AlTaO4 (I41md)
functional: LDA
volume: 10.0 Å³/atom
observed: AlTaO4 (C2/m): volume = 11.73 Å³/atom (diffraction)

Sc₂S₃ (scandium(III) sulfide) (Fddd, no. 70)
functional: PET-OMAD-S (machine-learned potential)
volume: 20.5 Å³/atom

MoCu₃ (P4/mmm, no. 123), using the TaCu₃ cell parameters
functional: PBEsol
basal-plane ρλ: 6.444 10⁻¹⁶ Ω m²
ρλ figure of merit for c-axis transport: 12.19 10⁻¹⁶ Ω m²

In₄LaY (F4̄3m, no. 216)
functional: WC
lowest Γ-point phonon frequency excluding acoustic modes (imaginary reported as negative): 34.14 cm⁻¹

Pt₂Cu₂AsPS₄ (Cm, no. 8), under 12 GPa pressure
functional: PBEsol
lowest Γ-point phonon frequency excluding acoustic modes (imaginary reported as negative): 81.25 cm⁻¹

NaVTe₃ (C222₁, no. 20)
functional: TM
volume: 28.3 Å³/atom

Xe (xenon) (P6₃/mmc, no. 194)
functional: LDA
calculated electronic band gap: 5.85 eV
observed: Xe (solid): band gap = 9.28 eV (ionization to conduction band bottom)

LaNiMnGe₂ (F222, no. 22)
functional: r2SCAN
magnetization M: 0.82 μB per atom

CoC2N2S2 (C2/m), at 1 GPa
functional: r2SCAN+rVV10
maximum distance from S to its first-shell neighbors: 1.639 Å
volumetric strain: -3.829 %

Ca8N4Se (F-43m)
functional: OFR2
remark: doubtful: it includes the strain energy of another functional's geometry
formation enthalpy: -1.02 eV atom⁻¹

ZnAl₂SeTe₃ (P1, no. 1)
functional: r2SCAN
maximum distance from Te to its first-shell neighbors: 2.668 Å

In2PbBr2I2 (C2/m), +2.4% biaxial strain in the (100) plane
functional: r2SCAN
lowest Γ-point phonon frequency excluding acoustic modes (imaginary reported as negative): 20.31 cm⁻¹
ε∞ (isotropic average): 5.767
directionally averaged long-wavelength refractive index: 2.401

CaMgNb₂B₈ (Immm, no. 71)
functional: BEEF-vdW
DOS within ~0.4 eV of EF: 0.213 states/eV per atom

HfWSe2Te2 (P3m1), on the lattice of VWSe2Te2
functional: r2SCAN+rVV10
lowest Γ-point phonon frequency excluding acoustic modes (imaginary reported as negative): 23.28 cm⁻¹

ordered Sn₀.₈₇₅Ge₀.₁₂₅ (Cm, no. 8), under 2 GPa pressure
functional: HSE06
DOS within ~0.2 eV of EF: 0.027 states/eV per atom

PbB₂ZrS₆ (R3̄, no. 148)
functional: SevenNet-l3i5 (machine-learned potential)
Voigt–Reuss–Hill shear modulus: 17.06 GPa
Young's modulus (Voigt–Reuss–Hill average): 45.20 GPa
single-crystal elastic constant C11: 87.01 GPa
single-crystal elastic constant C12: 37.92 GPa
single-crystal elastic constant C13: 30.58 GPa
single-crystal elastic constant C33: 43.78 GPa

monoclinic HfO2 (P21/c), at 6 GPa
functional: PET-OMAD-S (machine-learned potential)
remark: without LO-TO splitting
top zone-centre optical mode: 760 cm⁻¹
observed: HfO2 (P21/c) at ambient pressure: highest zone-centre phonon = 773 cm⁻¹ (Raman scattering)

MgLaPd2 (P4/mmm)
functional: WC
formation enthalpy: -0.68 eV atom⁻¹

MnOsAl (P4/nmm, no. 129)
functional: PBEsol
volumetric mass density: 12.10 g/cm^3
avg. NN distance rNN: 2.496 Å
a-axis lattice constant: 2.812 Å
unit cell dimension c: 9.447 Å
mean bond length between the Os site and its 14 nearest neighbours: 2.785 Å

In5N2AsSb2 (Cm)
functional: r2SCAN
volume: 24.5 Å³/atom

SrLaAg₂Ge₂ (P3̄m1, no. 164)
functional: MS-PBEl
volume: 25.2 Å³/atom

MnTa₂O₆ (manganese tantalate) (C2/m, no. 12), using the MnV₂O₆ cell parameters
functional: PBEsol+DMFT
calculated electronic band gap: 2.71 eV

TlRbBi₂S₄ (C2, no. 5)
functional: HSE06
formation enthalpy: -0.58 eV atom⁻¹

In₃AlN₃As (Cm, no. 8)
functional: Hartree-Fock
volume: 16.7 Å³/atom

ordered AlP₀.₅As₀.₅ (R3̄m, no. 166)
functional: PBEsol
formation enthalpy: -0.30 eV atom⁻¹

Ag2HgSnS3Se (Cm)
functional: PET-MAD-S 1.6 (machine-learned potential)
Voigt–Reuss–Hill shear modulus: 12.11 GPa
Young's modulus (Voigt–Reuss–Hill average): 33.42 GPa
Poisson's ratio (Hill): 0.380
longitudinal sound speed in the polycrystalline material: 3.288 km/s
vt (polycrystal): 1.446 km/s
Debye temperature (elastic): 165.2 K

KYRuH₆ (F4̄3m, no. 216)
functional: N12
static dielectric constant: 18.2

WNb₄ (C2/m, no. 12)
functional: HSE03
volume: 17.3 Å³/atom

Ta₃Te (Pm3̄n, no. 223)
functional: LDA
K0: 203 GPa

Mn₂Co₃Al (Cmmm, no. 65)
functional: r2SCAN+rVV10
DOS within ~0.2 eV of EF: 0.413 states/eV per atom
spin polarization around the Fermi energy: 61.63 %
largest local spin magnetic moment μ_spin: 2.982 Bohr magnetons

Na₃UO₄ (I4/mmm, no. 139)
functional: MACE-MPA-0 (machine-learned potential)
single-crystal elastic constant C44: 46.36 GPa
Poisson's ratio (Hill): 0.235
longitudinal sound speed in the polycrystalline material: 4.768 km/s
vt (polycrystal): 2.806 km/s
Debye temperature (elastic): 384.6 K

ordered TiNiCuIn₀.₅Al₀.₅ (P4̄m2, no. 115), using the Ti₂Pt₂Cu₂InAl cell parameters
functional: rVV10
DOS within ~0.2 eV of EF: 0.620 states/eV per atom